Calculated properties

Calculations on PbNi2F6 (space group Fm-3m) with r²SCAN+U yield a volume of 13.7 Å³/atom. With r²SCAN+U, we obtain for Ca3WO6 (space group R-3) a volume of 13.9 Å³/atom. Measurements on Ca3WO6 (P21/c) find a volume of 12.91 Å³/atom (diffraction). Calculations on LiBe2AlS4 (space group Pmn21) with DFT-r2SCAN yield a volume of 16.8 Å³/atom. With r²SCAN+D4, we obtain for CuBr (space group R3m) a volume of 19.7 Å³/atom. Measurements on CuBr (F-43m) find a volume of 23.03 Å³/atom (diffraction). With r²SCAN+rVV10, we obtain for RuVF6 (space group R-3) a volume of 11.9 Å³/atom. Calculations on Fe2MoO4 (space group P4122) with DFT-HSE06 yield a volume of 11.2 Å³/atom. With DFT-r2SCAN, we obtain for BaAl2O(BO3)2 (space group Cm) (NSP calculation) a volume of 14.7 Å³/atom. Calculations on LuCuTe2 (space group P3m1) with DFT-r2SCAN yield a volume of 27.3 Å³/atom. With DFT-r2SCAN, we obtain for YNb2Ir3 (space group P4/mmm) a volume of 17.1 Å³/atom. Calculations on Mo8P5 (space group Pm) with DFT-PBE yield a volume of 14.4 Å³/atom. Measurements on Mo8P5 (Pm) find a volume of 14.29 Å³/atom (diffraction). With DFT-PBE, we obtain for rutile CrO2 a volume of 9.6 Å³/atom. In the lab, it shows a volume of 9.50 Å³/atom (diffraction). Calculations on B4TeSe5 (space group P1) with r²SCAN+rVV10 yield a volume of 25.8 Å³/atom. Calculations on IrO2F2 (space group Cc) with DFT-r2SCAN yield a volume of 12.5 Å³/atom. With HSE06+D3, we obtain for MnSc2CrN4 (space group C2) a volume of 9.9 Å³/atom. With DFT-r2SCAN, we obtain for PrMgPb6 (space group Fm-3m) a volume of 29.4 Å³/atom. Calculations on MoCoSi (space group Cmcm) with DFT-PBE yield a volume of 12.2 Å³/atom.